Computed values

According to r²SCAN+U, monoclinic KFeO<sub>2</sub> (space group C2/c, #15) has a volume of 18 Å³/atom. Measurements on KFeO2 (Pbca) find a volume of 15.55 Å³/atom (diffraction).
At the DFT-r2SCAN level, CsRb2K2Br5 (space group Immm) shows a volume of 41 Å³/atom.
At the DFT-PBE level, orthorhombic Mn<sub>3</sub>Fe<sub>2</sub>B<sub>2</sub> (space group Amm2, #38) shows a volume of 10 Å³/atom.
At the DFT-r2SCAN level, tetragonal Sr<sub>2</sub>CuO<sub>2</sub>Br<sub>2</sub> (space group I4/mmm, #139) shows a volume of 20 Å³/atom. Experiment gives Sr2CuO2Br2 (I4/mmm) a volume of 19.50 Å³/atom (diffraction).
According to DFT-PBE, LiRhSn4 (space group I4/mcm) has a volume of 22 Å³/atom. Measurements on LiRhSn4 (I4/mcm) find a volume of 20.55 Å³/atom (diffraction).
At the r²SCAN+U level, monoclinic Y<sub>2</sub>Mn<sub>7</sub>O<sub>10</sub> (space group C2/m, #12) shows a volume of 13 Å³/atom.
At the r²SCAN+rVV10 level, Hg3SeS3 (space group P1) shows a volume of 24 Å³/atom.
At the HSEsol level, orthorhombic K<sub>2</sub>P<sub>3</sub> (space group Fmmm, #69) shows a volume of 28 Å³/atom.
At the DFT-PBE level, Os3Ga2B2 (space group Cmmm) shows a volume of 12 Å³/atom.
According to r²SCAN+U, monoclinic Mg<sub>2</sub>Mn<sub>2</sub>CrO<sub>8</sub> (space group Cm, #8) has a volume of 11 Å³/atom.
According to r²SCAN+rVV10, SmBi4 (space group P4/nbm) has a volume of 33 Å³/atom.
According to r²SCAN+U, CsFe2F7 (space group Cmmm) has a volume of 16 Å³/atom.
At the DFT-r2SCAN level, cubic Sc<sub>2</sub>OsIr (space group Fm-3m, #225) shows a volume of 16 Å³/atom.
According to DFT-r2SCAN, orthorhombic LaNi (space group Cmcm, #63) has a volume of 23 Å³/atom.
At the DFT-PBE level, Ti3AlN (space group Pm-3m) shows a volume of 14 Å³/atom.
At the r²SCAN+rVV10 level, orthorhombic Tl<sub>2</sub>BaSnS<sub>4</sub> (space group P2<sub>1</sub>2<sub>1</sub>2, #18) shows a volume of 28 Å³/atom.
At the DFT-r2SCAN level, monoclinic SrCuFeF<sub>7</sub> (space group C2/c, #15) shows a volume of 14 Å³/atom.
According to DFT-PBE, monoclinic InS (space group C2/m, #12) has a volume of 28 Å³/atom. Measurements on InS (Pnnm) find a volume of 23.29 Å³/atom (diffraction).
At the DFT-r2SCAN level, benitoite-type BaSnSi3O9 shows a volume of 14 Å³/atom. Measurements on it find a volume of 13.77 Å³/atom (diffraction).
At the DFT-r2SCAN level, tetragonal RbCrS (space group P4/nmm, #129) shows a volume of 31 Å³/atom.
According to DFT-r2SCAN, cubic Li<sub>2</sub>RhGa (space group F-43m, #216) has a volume of 13 Å³/atom. In experiments on it, the volume is 13.72 Å³/atom (diffraction).
At the r²SCANh level, thortveitite-type Cd<sub>2</sub>As<sub>2</sub>O<sub>7</sub> shows a volume of 14 Å³/atom. In experiments on it, the volume is 13.55 Å³/atom (293 K, diffraction).
At the r²SCAN+rVV10 level, tetragonal TaW<sub>4</sub>S (space group P4/nmm, #129) shows a volume of 16 Å³/atom.
At the r²SCAN+rVV10 level, Fr4SnPo2Se (space group Cm) shows a volume of 53 Å³/atom.
According to r²SCAN+U+rVV10, zinc-blende CoO (space group F-43m) has a volume of 12 Å³/atom. Measurements on CoO (Fm-3m) find a volume of 9.68 Å³/atom (diffraction).
At the DFT-r2SCAN level, rhombohedral Ga<sub>2</sub>HfTe<sub>4</sub> (space group R-3m, #166) shows a volume of 33 Å³/atom.
At the DFT-r2SCAN level, hexagonal BaSrF<sub>4</sub> (space group P-6, #174) shows a volume of 16 Å³/atom.
At the DFT-r2SCAN level, Cs2CrTe2 (space group P42/mcm) shows a volume of 44 Å³/atom.
At the DFT-PBE level, orthorhombic CaLaScO<sub>4</sub> (space group Cmc2<sub>1</sub>, #36) shows a volume of 14 Å³/atom.
According to r²SCAN+rVV10, thortveitite-type Mg<sub>2</sub>As<sub>2</sub>O<sub>7</sub> (space group C2/m, #12) has a volume of 12 Å³/atom. As measured, it has a volume of 11.77 Å³/atom (diffraction).
At the DFT-r2SCAN level, tetragonal W<sub>2</sub>NiC<sub>2</sub> (space group I4/mmm, #139) (non-spin-polarized) shows a volume of 11 Å³/atom.
At the DFT-HSE06 level, orthorhombic Cd<sub>3</sub>MnTe<sub>4</sub> (space group Pmn2<sub>1</sub>, #31) shows a volume of 35 Å³/atom.